First-principles data

GeBi2S2Te2 (space group Pmm2) by optB88-vdW => volume per atom 32.0 Å³/atom
C14H8S6 (space group P21/c), at 4 GPa by rVV10 => volume per atom 10.9 Å³/atom [experiment: C14H8S6 (P21/c) at ambient pressure: volume = 13.42 Å³/atom (298 K, diffraction)]
HfN2Pb (space group P4/nmm, no. 129) by HSE06 => volume per atom 15.9 Å³/atom
Ca3Ga4Si2 (space group C2/m, no. 12) by PBEsol => volume per atom 21.6 Å³/atom
LuSbY (space group P4/nmm, no. 129) by PBEsol => volume per atom 26.3 Å³/atom
TiTaO4 (space group I-4m2) by CHGNet 0.3.0 (machine-learned potential) => volume per atom 12.5 Å³/atom
CS2 (space group Cmce), -1.6% biaxial strain in the (001) plane by rVV10 => volume per atom 24.5 Å³/atom
AuNi4 (space group Immm) by MACE-MPA-0 (machine-learned potential) => volume per atom 12.4 Å³/atom
In2O (space group P-3m1) by BLYP (remark: doubtful: it relaxed to a cell whose proportions differ from the given one's by over 8%) => volume per atom 31.7 Å³/atom
H6Mg2Ru (space group Fm-3m, no. 225), +1% uniaxial strain along [111] by HSE06 => volume per atom 7.9 Å³/atom
BaO6Ru2Sn (space group P4/mmm, no. 123) by r2SCAN => volume per atom 12.6 Å³/atom
B4Co3Fe4Mn (space group Amm2, no. 38) by PET-OMat-S (machine-learned potential) => volume per atom 9.0 Å³/atom
CSe2 (space group P4_2/mnm, no. 136), at 3 GPa, started as P42/mnm by r2SCAN+D3(BJ) => volume per atom 24.0 Å³/atom
C10H8ClNO2S (space group P-1, no. 2) by rVV10 => volume per atom 11.3 Å³/atom
Ag5Ni3 (space group P2/m, no. 10) by r2SCAN+rVV10 => volume per atom 14.4 Å³/atom
BaO3Sn (space group Pm-3m, no. 221), at 12 GPa by PBEsol => volume per atom 13.1 Å³/atom [experiment: BaO3Sn (Pm-3m) at ambient pressure: volume = 13.87 Å³/atom (diffraction)]
As (space group R-3m, no. 166) by HSE06+D3(BJ) => volume per atom 21.4 Å³/atom [experiment: As (Cmce): volume = 22.43 Å³/atom (diffraction)]
ScAgIn2 (space group P4/mmm), P4/mmm order with 33% unlike pairs by PBEsol => volume per atom 20.4 Å³/atom
Ga3SSbTe5 (space group R3m, no. 160) by r2SCAN+D3(BJ) => volume per atom 26.6 Å³/atom
GaPbSiY (space group P4/mmm, no. 123) by PBEsol => volume per atom 21.5 Å³/atom
AgCdMgSc3 (space group I4/mmm, no. 139), +2% biaxial strain in the (110) plane by PBEsol => volume per atom 21.2 Å³/atom
O8P2TiZn (space group C2/m, no. 12) by r2SCAN => volume per atom 11.3 Å³/atom
Ti4CuAl (space group P4/mmm), +0.75% biaxial strain in the (110) plane by EAM (force field) => volume per atom 16.9 Å³/atom
Sb4Te3 (space group R-3m, no. 166), -3% uniaxial strain along [11-20] by HSE06 => volume per atom 32.3 Å³/atom
CuPdSn6 (space group P-1, no. 2) by PBEsol => volume per atom 23.3 Å³/atom
AgMnSi (space group P4/nmm) by r2SCAN => volume per atom 15.1 Å³/atom
Mn3Sn (space group Fm-3m, no. 225), -4.5% uniaxial strain along [001] by rVV10 (remark: not the ground state; doubtful) => volume per atom 13.8 Å³/atom [experiment: unstrained Mn3Sn (P63/mmc): volume = 15.77 Å³/atom (diffraction)]
BaCd5Mg5Sr (space group Pmmm, no. 47) by r2SCAN => volume per atom 26.5 Å³/atom
HfN (space group P-62m, no. 189), +3% biaxial strain in the (0001) plane by SOGGA => volume per atom 12.9 Å³/atom [experiment: unstrained HfN (Fm-3m): volume = 11.53 Å³/atom (diffraction)]
S2Sn (space group R-3m, no. 166), at 3 GPa by r2SCAN+D3(BJ) => volume per atom 21.3 Å³/atom
Pd2PtV3 (space group P4/mmm, no. 123), +0.8% uniaxial strain along [110] by PBEsol => volume per atom 13.7 Å³/atom
TiMnPdCd (space group Pmmm) by PBEsol (remark: doubtful) => volume per atom 15.1 Å³/atom